Simulation summary

formula; space group; functional; volume [Å³ per atom]; experimental value
LaAg4ZnAl2; R-3m; r2SCAN; 19.6; -
tetragonal Li2YNpF8; #82; r²SCAN+U; 12.7; -
triclinic C13H11Br2NO; #2; r²SCAN+rVV10; 10.7; -
tetragonal KMnIrP2; #119; r2SCAN; 19.8; -
monoclinic Rb3YNp2Te6; #12; r²SCAN+rVV10; 38.2; -
Cs6AmS4; P63mc; r²SCAN+rVV10; 39.8; -
triclinic Li2Cu2F5; #2; r²SCAN+U; 10.3; -
orthorhombic Pd4CuAl; #65; r2SCAN; 14.0; -
tetragonal ScCoSi3; #107; r2SCAN; 14.5; -
triclinic C16H14S2; #2; r²SCAN+rVV10; 9.0; volume 10.03 Å³/atom (173 K, diffraction)
RaTiGe3O9; P-6c2; r2SCAN; 15.0; -
tetragonal Sc4Co4Ge7; #139; r2SCAN; 15.1; -